DFT results

| compound | symmetry | system | experiment | method | remark | result |
|---|---|---|---|---|---|---|
| As₂ScV | R-3m, #166 | +0.8% (0001) biaxial strain | - | PET-OMat-S (machine-learned potential) | - | E_strain 0.801 meV per atom; ⟨σ_∥⟩ (tension positive) 0.864 GPa |
| C₂GeSi₃ | P3m1, #156 | 15 GPa | - | PBEsol | - | ΔV/V_0 -8.615 % |
| BiS₄V | P-6m2, #187 | +1.2% uniaxial strain parallel to [1-100] | - | LDA | - | magnetic moment 0.10 μB per atom |
| Al₄AsPSb₂ | R3m, #160 | - | - | PBE | - | unit cell dimension a 4.188 angstrom; unit cell dimension c 41.17 angstrom; crystal density 3.644 g/cm^3; mean distance to the closest neighbouring atom 2.516 angstrom |
| rhombohedral tungsten disulfide | - | - | WS2 (C7, P63/mmc): formation enthalpy = -259.4 kJ/mol (298.15 K) | SevenNet-l3i5 (machine-learned potential) | doubtful: it includes the strain energy of another functional's geometry | ΔH_f -0.82 eV atom⁻¹ |
| Ga3AlP3As | R3m | +2% biaxial strain in the (0001) plane | - | PBEsol | - | cell volume per atom 21.4 A^3/atom |
| BaSrTi2O6 | P4mm | - | - | PBE+U | doubtful | harmonic average of the effective mass of holes over crystal directions 1.248 m₀ |
| AgMo | Cmmm, #65 | -2.4% uniaxial strain parallel to [100] | - | r²SCAN | - | D(E) averaged from about 0.2 eV below to about 0.2 eV above E_F 0.631 states/eV per atom; Fermi-surface average of v_F 6.100 10⁵ m/s |
| germanium monosulfide | P6₃/mmc, #194 | - | GeS (amorphous): density = 3.31 g/cm³ (red-brown form, specific gravity) | rVV10 | - | crystal density 4.053 g/cm^3; mean distance to the closest neighbouring atom 2.783 angstrom; unit cell dimension a 3.822 angstrom; unit cell dimension c 6.783 angstrom; minimum distance from Ge to any other atom 2.783 angstrom |
| Mg₃PSb | P3m1, #156 | - | - | RPBE | - | harmonic average of the effective mass of holes over crystal directions 0.234 m₀ |
| CSnZr₂ MAX phase | - | -1.5% (0001) biaxial strain | - | PBE | - | theoretical energy band gap 0.00 eV |
| PZT 50/50 | P4mm, #99 | -2% (001) biaxial strain | - | HSE06 | - | theoretical energy band gap 3.79 eV |
| SSeSn₂ | Pmm2, #25 | -1% uniaxial strain parallel to [010] | - | PET-OMat-S (machine-learned potential) | - | lowest optical phonon frequency at Γ (imaginary shown as negative) -68.94 cm-1 |
| SrAl2ZrO6 | P4/mmm | - | - | SevenNet-l3i5 (machine-learned potential) | - | cell volume per atom 10.3 A^3/atom |
| GaNiTi | P-62m, #189 | - | - | optB86b-vdW | - | theoretical energy band gap 0.00 eV |
| Y2GeSiO7 | Cm | -0.5% uniaxial strain along [001] | - | PBE | - | maximum first-shell bond length around silicon 1.657 angstrom; mean transverse strain ε_trans 0.169 % |
| Ag₄SeTe | Pc, #7 | - | - | PET-OMat-S (machine-learned potential) | - | cell volume per atom 22.3 A^3/atom |
| Al₂GaIn₃N₆ | P3m1, #156 | -0.8% uniaxial strain parallel to [11-20] | - | PET-OMat-S (machine-learned potential) | - | E_strain 0.501 meV per atom; longitudinal stress in uniaxial tension (+) or compression (−) -1.551 GPa |
| BaSrZrHfO6 | Pmmm | at 7.5 GPa | - | PBE0@PBE | - | theoretical minimum vertical band gap 6.123 eV |
| BaHf₂O₆Pb | P4/mmm, #123 | - | - | rev-vdW-DF2 | doubtful | harmonic average of the effective mass of holes over crystal directions 1.653 m₀ |
| BaZrO3 | Cmmm | on the lattice of PbZrO3 | unstrained BaZrO3 (perovskite, Pm-3m): band gap = 5.0 eV (powder, optical spectroscopy) | HSE06@PBE | - | theoretical energy band gap 4.97 eV |
| wittichenite BiCu₃S₃ | - | -1.2% (100) biaxial strain | - | PBE | - | harmonic average of the effective mass of holes over crystal directions 0.704 m₀; E_strain 1.111 meV per atom; ⟨σ_∥⟩ (tension positive) -0.633 GPa |
| C₃Hf₂NZr₂ | R-3m, #166 | - | - | PBE | - | D(E) averaged from about 0.2 eV below to about 0.2 eV above E_F 0.171 states/eV per atom |
| Pd₂Pt | Cmcm, #63 | - | - | r2SCAN+SOC | doubtful: it includes the strain energy of another functional's geometry | energy difference ΔE with respect to the I4/mmm ordered configuration -7.940 meV per atom |
| platinum | Fm-3m, #225 | - | volume = 15.09 Å³/atom (diffraction) | WC | - | cell volume per atom 15.2 A^3/atom |
| Zn2CdGa2GeO8 | Cm | -1.5% uniaxial strain along [010] | - | HSE06@PBE | - | theoretical minimum vertical band gap 2.296 eV |
| Al₃GaN₄ | P-43m, #215 | applied [001]–[110] shear of +5.4% | - | PBE | - | harmonic average of the effective mass of holes over crystal directions 0.668 m₀ |
| CoNiSn₂ | Pmm2, #25 | - | - | PBE | - | ΔH_f 0.05 eV atom⁻¹ |
| In2NSb | P3m1 | - | - | LDA | without LO-TO splitting | highest phonon wavenumber at q = 0 (without LO–TO splitting) 473 cm-1 |
| WMoS2Se2 | Pm | - | WMoS2Se2 (alloy, P63/mmc): optical gap = 1.74 eV (nanostructure, UV-Vis absorbance) | rev-vdW-DF2 | - | theoretical minimum vertical band gap 1.407 eV |
| CdN₂RbY | P222, #16 | +1.2% (100) biaxial strain | - | PET-OMAD-S (machine-learned potential) | - | E_strain 1.937 meV per atom; ⟨σ_∥⟩ (tension positive) 1.075 GPa |
| PbFCl-type FISr | - | - | - | LDA (VWN) | - | harmonic average of the effective mass of holes over crystal directions 0.824 m₀ |